Simulation summary

compound, symmetry, system, theory, remark, calculated band gap [eV], lab value
fluorite-type platinum dialuminide, -, -, vdW-DF-C09, -, 0.00, "band gap 0 eV (a metal, no gap)"
CoNi2Al3, P-3m1, -, HSE03, -, 0.00, -
Sr2Mn2OTe2F2, I4/mmm, uniaxial [110] strain of -1.5%, sX-LDA, -, 2.73, -
Ra2Mg4Se3S3, C2, -, GGA-PBEsol, -, 1.80, -
Ba2HgO3, R-3m, -, DFT-LDA, -, 2.22, -
In3Al2P4Sb, Imm2, -1.6% uniaxial strain along [100], GGA-PBEsol, -, 0.35, -
SrCO3 (strontium carbonate), P2_1/m, -, GGA-PBEsol, -, 4.52, -
NaAgF6, R-3, -, HISS, -, 4.53, -
L12 Pt3Ag, Pm-3m, "+2.4% biaxial strain in the (001) plane, other dimensions held", PBEsol+SOC, -, 0.00, -
Mg2ZrTiO6, C2/m, -, SCAN+rVV10, -, 2.77, -
AsSe2S3F, P1, -, HSE06+D3(BJ), doubtful: it relaxed to a cell whose proportions differ from the given one's by over 8%, 1.47, -
CdZn3S3Te, P3m1, uniaxial [1-100] strain of -0.75%, DD-r2SCANH, -, 1.52, -
ScAgSe2, P-42_1m, -, r2SCAN meta-GGA, -, 0.81, -
BiSb3S4F4, Pm, -, HSE06+D3(BJ), -, 2.14, -
Mg6Hf2ZrIn3, C2/m, under 4 GPa pressure, r2SCAN meta-GGA, -, 0.00, -
Cs2SnP2, Ibam, -, DD-r2SCANH+SOC, -, 2.62, -
Al5PAs3Sb, Imm2, -, HSE06 hybrid DFT, -, 1.76, -
NaAuF6, R-3m, under 1.5 GPa pressure, HSE06 hybrid DFT, -, 4.33, -
Al5P3As2, R3m, -, HSE06 hybrid DFT, -, 2.07, -
Ga7N3Sb3As, P1, -, HSE06 hybrid DFT, -, 0.56, -
WNi8, I4/mmm, -, PBEsol+SOC, -, 0.00, -
3R-MoSSe, -, ε_biax = -1.5% in the (0001) plane, HSE06+D3(BJ), -, 1.42, "MoSSe (Janus 1H monolayer, P3m1): optical gap 1.75 eV (monolayer, 77 K, photoluminescence)"
Cd2Mg2STeSe2, Amm2, -, HSE06 hybrid DFT, -, 1.98, -
BeZnS2, P-4m2, -, GLLB-SC, -, 5.05, -
tetragonal iron disilicide, -, ε_biax = -1.6% in the (001) plane, HISS, -, 0.00, "unstrained FeSi2 (Cmce): band gap 0.87 eV (direct, optical absorption)"
SrAuSb, P-6m2, +1.6% axial strain along [11-20] at fixed cross-section, HSE06 hybrid DFT, -, 0.00, -
rock-salt scandium monosulfide, -, +3.6% axial strain along [110] at fixed cross-section, GGA-PBEsol, -, 0.00, "unstrained ScS (Fm-3m): band gap 0 eV (metallic, no gap)"
AgMgInSe3, Cm, -, evGW0@r2SCAN, -, 1.22, -
Lu2IrNi3, R-3m, using the Sc2IrNi3 cell parameters, HSE06 hybrid DFT, -, 0.00, -
ZnSe (zinc selenide), R3m, ε_biax = +2% in the (0001) plane, LC-ωPBE, -, 6.96, unstrained ZnSe (phase not stated): band gap 2.83 eV (10 K)
Mn3PdPt2Ni6, C2/m, -, GGA-PBEsol, -, 0.00, -
CaIrRuGe2, I-4m2, using the CaCoRuGe2 cell parameters, HSE06 hybrid DFT, -, 0.00, -